Calculated properties

DD-r²SCANH predicts that Li5NCl2 (R-3m) has a computed band-gap energy of 4.38 eV. DFT (PBE) gives CoMgRh<sub>2</sub> (Fm-3m, no. 225) a largest site-resolved magnetic moment of 2.22 Bohr magnetons, a magnetisation μ<sub>0M</sub> of 0.75 T, a magnitude of the spin polarization at the Fermi level of 81 % and an energy by which FM order is favored over the best competing order of 46 meV per magnetic atom. r²SCAN+rVV10 gives Cs3RbSrCl6 (R-3c) a density ρ of 3.26 g/cm3, a decomposition energy ΔE<sub>d</sub> (compound minus competing phases) of 9 meV/atom and a crystal binding energy relative to isolated atoms of 3.67 eV atom⁻¹. DFT (r2SCAN) gives CoO<sub>5</sub>Sr<sub>3</sub> (I4/mcm, no. 140) a volume of 14.6 Å3/atom. r²SCAN+rVV10 gives ClCsI (I4/mmm, no. 139) a computed band-gap energy of 2.84 eV. r²SCANh predicts that CsLuS<sub>2</sub> (R-3m, no. 166) has a volume of 27.8 Å3/atom. vdW-DF3-opt2 predicts that Au<sub>6</sub>Ho (R-3, no. 148) (remark: 4f levels left out) has a computed band-gap energy of 0.00 eV. DFT (r2SCAN) predicts that Ba<sub>2</sub>NiO<sub>6</sub>Te (Fm-3m, no. 225) has a volume of 13.3 Å3/atom. In experiments on Ba2NiO6Te (R-3m), the volume is 13.87 Å³/atom (diffraction). DFT (r2SCAN) gives LiBeH3 (R-3) a density ρ of 0.74 g/cm3, a decomposition energy ΔE<sub>d</sub> (compound minus competing phases) of 27 meV/atom and a crystal binding energy relative to isolated atoms of 2.73 eV atom⁻¹. HSEsol predicts that Cs2TeI6 (Fm-3m) has a volume of 43.8 Å3/atom. GW (G0W0@r²SCAN) gives half-Heusler HfIrSb (F-43m, no. 216) (start: r²SCAN) a computed band-gap energy of 1.50 eV. DFT (r2SCAN) gives AuK<sub>3</sub>Pt<sub>5</sub> (Imma, no. 74) an E<sub>f</sub> of -0.30 eV atom⁻¹. DFT (r2SCAN) predicts that BaZnS2 (P3121) has a volume of 27.1 Å3/atom. r²SCAN+U predicts that AgCd<sub>2</sub>F<sub>14</sub>Ti<sub>2</sub> (P2<sub>1</sub>, no. 4) has a density ρ of 4.34 g/cm3 and a decomposition energy ΔE<sub>d</sub> (compound minus competing phases) of 13 meV/atom. r²SCAN+rVV10 gives FeH<sub>4</sub>NS<sub>2</sub> (C2/m, no. 12) a volume of 12.3 Å3/atom. r²SCAN+rVV10 gives BrCs<sub>2</sub>HO (P2<sub>1</sub>/m, no. 11) a magnetization M of 0.00 μB/atom.